{"formula": "cubic Cs₂NaAlF₆", "sg": "Fm3̄m", "case": "+1% (001) biaxial strain", "xc": "DFT-LDA", "mean atomic volume [Å^3/atom]": 14.9, "measured": "unstrained Cs2NaAlF6 (R-3m): volume = 16.42 Å³/atom (diffraction)"}